{"formula": "ordered Zr₁.₅Ti₀.₅CuAu₃", "sg": "I4mm", "xc": "r²SCAN", "formation energy [eV per atom]": -0.49}
{"formula": "MgP₂Zn₂", "sg": "P3̄m1", "case": "(112̄0) facet, 9.8-Å-thick slab", "xc": "r²SCAN", "surface energy [J/m²]": 0.89}
{"formula": "Al₂CuFeIr₂Ti₂", "sg": "P4̄m2", "case": "neutral titanium vacancy (V_Ti), 32 atoms per supercell, pure elements as reference", "xc": "r²SCAN", "formation energy [eV]": 3.20}
{"formula": "Co₃Ni₃Pt", "sg": "P6₃/m", "case": "(0001) facet, 8.2-Å-thick slab", "xc": "HSEsol", "remark": "doubtful: the run may have ended in a false, metastable or unconverged electronic or spin state", "work function [eV]": 4.47}
{"formula": "MgNi₂Sc₃", "sg": "P4/mmm", "case": "(110) facet, 6.7-Å-thick slab", "xc": "r²SCAN", "surface energy [J/m²]": 1.26}
{"formula": "delafossite CuGaO2", "sg": "R-3m", "case": "Mn substituting for Cu, 14.3% Mn", "xc": "PBEsol+DMFT", "largest lasting moment of a d shell in the paramagnet [μB]": 4.395, "largest instantaneous moment of a d shell [μB]": 4.462}
{"formula": "MgPb₃Se₆Sn₂", "sg": "P3m1", "case": "neutral lead-on-selenium antisite (Pb_Se) (site 6 of 6), periodic cell with 36 atoms", "xc": "PBEsol", "calculated gap between filled and empty levels [eV]": 0.000}
{"formula": "Cl₂FRb", "sg": "Cm", "xc": "r²SCAN", "calculated smallest direct gap [eV]": 3.314}
{"formula": "Ti3CoAl8", "sg": "P2/m", "case": "neutral Ti vacancy (next to 12 Al), 24-atom cell, from the pure elements", "xc": "SevenNet-0 (machine-learned potential)", "formation energy [eV]": 2.15}
{"formula": "BiInMg₁₄", "sg": "P4/mmm", "case": "neutral magnesium vacancy (V_Mg) (site 1 of 5), periodic cell with 32 atoms", "xc": "r²SCAN", "mean outward shift of the defect site's first shell of neighbours [Å]": -0.001, "largest shift of a host atom [Å]": 0.037}
{"formula": "ordered Mg₀.₈Zn₀.₂Se", "sg": "I4̄m2", "xc": "r²SCAN", "hole mass (harmonic mean over directions) [m_e]": 0.588}
{"formula": "Co₂LaZn₅", "case": "(010)-oriented film, roughly 7 angstroms thick, using the ordered phase's crystallographic axes, outermost zinc atoms replaced by silver", "xc": "PBEsol", "calculated band gap [eV]": 0.00}
{"formula": "ordered Zn₀.₂Cd₀.₈S₀.₈Se₀.₂", "sg": "P1", "xc": "Stillinger-Weber (force field)", "volume [Å³ per atom]": 24.4}
{"formula": "Co₆HfZn₅", "sg": "Cmmm", "case": "(010) facet, 18.2-Å-thick slab", "xc": "PBEsol", "work function [eV]": 4.76}
{"formula": "In₆SSe₈", "sg": "Cm", "case": "neutral indium vacancy (V_In) (site 2 of 6), 45 atoms per supercell, pure elements as reference", "xc": "HSE06+D3(BJ)", "remark": "doubtful: it includes the strain energy of another functional's geometry", "formation energy [eV]": 4.06}
{"formula": "laitakarite (Bi₄Se₃)", "case": "beryllium atom occupying a bismuth lattice site (Be_Bi) (3-fold site), 1 in every 16 substituted", "xc": "BEEF-vdW", "substitution energy [eV]": 1.96}
{"formula": "KSbF₆ (potassium hexafluoroantimonate)", "sg": "Fm3̄m", "case": "(001) facet, 13.6-Å-thick slab", "xc": "PBEsol", "electron affinity [eV]": 4.31}
{"formula": "NiAs-type barium oxide", "sg": "P6₃/mmc", "case": "phosphorus atom occupying an oxygen lattice site (P_O), 1 in every 24 substituted", "xc": "N12", "net spin moment of the cell [μB]": 1, "largest spin moment on one atom [μB]": 0.286}
{"formula": "InIrMg₂O₆", "sg": "R3", "case": "nickel atom occupying an iridium lattice site (Ni_Ir), 1 in every 4 substituted", "xc": "r²SCAN", "remark": "not the ground state", "substitution energy [eV]": 0.27}
{"formula": "CuGaV₂", "sg": "P2₁/m", "xc": "LDA", "density of states within about 0.4 eV of the Fermi level [states/eV per atom]": 0.701}
{"formula": "CuFSSr", "sg": "P4/nmm", "xc": "HLE16", "calculated widest gap near the Fermi level [eV]": 3.068, "calculated gap between filled and empty levels [eV]": 3.068, "lab value": "band gap 3.1 eV"}
{"formula": "GaOSr₃", "sg": "Pm3̄m", "xc": "HSE12", "volume [Å³ per atom]": 26.9}
{"formula": "AgPd₇", "sg": "Fm3̄m", "case": "neutral silver-on-palladium antisite (Ag_Pd) (next to 12 Pd), 32-atom host supercell, Ag-rich regime", "xc": "mBEEF", "remark": "doubtful: it includes the strain energy of another functional's geometry", "formation energy [eV]": -0.07}
{"formula": "CHf₂Se", "sg": "R3m", "case": "(112̄0) facet, 6.8-Å-thick slab", "xc": "PET-OMAD-S (machine-learned potential)", "surface energy [J/m²]": 2.15}
{"formula": "FeIn₅Y", "sg": "P4/mmm", "xc": "PBEsol", "density of states within about 0.4 eV of the Fermi level [states/eV per atom]": 0.469, "largest spin moment on one atom [μB]": 1.824}
{"formula": "Ir₄Ni₂Pd₃", "sg": "Immm", "xc": "PET-OMat-S (machine-learned potential)", "transverse speed of sound in a polycrystal [km/s]": 2.495, "elastic Debye temperature [K]": 345.0}
{"formula": "Be2Hf", "sg": "P6/mmm", "xc": "MS-PBEl", "density of states within about 0.4 eV of the Fermi level [states/eV per atom]": 0.548}
{"formula": "In2SnGeTe4", "sg": "P2/m", "xc": "OFR2", "density of states within about 0.4 eV of the Fermi level [states/eV per atom]": 0.411}
{"formula": "P₂S₆Th", "sg": "P4₂/m", "case": "neutral phosphorus vacancy (V_P), 36 atoms per supercell, pure elements as reference", "xc": "AM05", "remark": "doubtful: it includes the strain energy of another functional's geometry", "formation energy [eV]": 3.27}
{"formula": "GaSiO3", "sg": "P-31m", "xc": "mBJ", "mean electron effective mass [electron masses]": 0.45}
{"formula": "MgPtNiAl", "sg": "F-43m", "xc": "SevenNet-0 (machine-learned potential)", "shear modulus (Hill average) [GPa]": 21.77, "Young's modulus (Hill average) [GPa]": 62.09, "elastic constant C11 [GPa]": 147.9, "elastic constant C12 [GPa]": 135.8, "elastic constant C44 [GPa]": 47.41, "Poisson's ratio (Hill average)": 0.426}
{"formula": "B₂Bi₂Rh₆Sn₃", "sg": "P6̄2m", "case": "neutral bismuth vacancy (V_Bi), 26 atoms per supercell, pure elements as reference", "xc": "r2SCAN+SOC", "formation energy [eV]": 1.62}